First-principles data

- MnCs₂F₅ (#123): r2SCAN+U bulk modulus B0 23 GPa
- Y₂O₄ (#12): DFT-PBEsol bulk modulus B0 152 GPa
- CaF2-type CoSi₂: DFT-r2SCAN bulk modulus B0 198 GPa [measured: CoSi2 (Fm-3m): bulk modulus = 158 GPa (298 K, 660 Å film on Si(100), from fitted C11 and C12, Brillouin scattering)]
- Bi₇Ga₈Sb (#216): r2SCAN+rVV10 bulk modulus B0 46 GPa
- Co(NO₃)₂·2H₂O (#14): r2SCAN+U bulk modulus B0 17 GPa
- Ti₃GaN₂ (#194): DFT-r2SCAN bulk modulus B0 196 GPa
- Th₃AsN₃ (#148): DFT-r2SCAN bulk modulus B0 105 GPa
- Mo2Ni3Ge (R-3m): DFT-r2SCAN bulk modulus B0 253 GPa
- RhNbSb (#216): DFT-r2SCAN bulk modulus B0 164 GPa
- AlAs: DFT-r2SCAN bulk modulus B0 76 GPa [measured: bulk modulus = 74 GPa (zincblende)]
- AlNi₃LiO₅ (#8): r2SCAN+U bulk modulus B0 189 GPa
- Ni₇Co₄Fe (#2): DFT-r2SCAN bulk modulus B0 215 GPa
- Al₂Ni₆Dy₃ (#229): DFT-r2SCAN bulk modulus B0 110 GPa
- Ti₄NaTe₈ (#166): r2SCAN+rVV10 bulk modulus B0 22 GPa
- Ti₄MgO₈ (#216): DFT-r2SCAN bulk modulus B0 143 GPa
- Bi2Al4O9 (Pbam): DFT-r2SCAN bulk modulus B0 122 GPa [measured: bulk modulus = 122 GPa (synchrotron powder XRD in diamond anvil cell)]
- Ir₆VTi₅ (#71): DFT-r2SCAN bulk modulus B0 245 GPa
- beta-NaFeO2-type InLiS₂: DFT-r2SCAN bulk modulus B0 40 GPa
- B2 AlPd (#221): DFT-r2SCAN bulk modulus B0 172 GPa
- ThPt2 (I4/mmm): DFT-r2SCAN bulk modulus B0 159 GPa
- Mg₂Rb₃H₇ (#139): DFT-r2SCAN bulk modulus B0 25 GPa
- ordered Hg₀.₈Cd₀.₂Te (#156): r2SCAN+rVV10 bulk modulus B0 43 GPa
- KBaCu (P-3m1): DFT-r2SCAN bulk modulus B0 9 GPa
- Nb₃Se₂ (#139): r2SCAN+rVV10 bulk modulus B0 76 GPa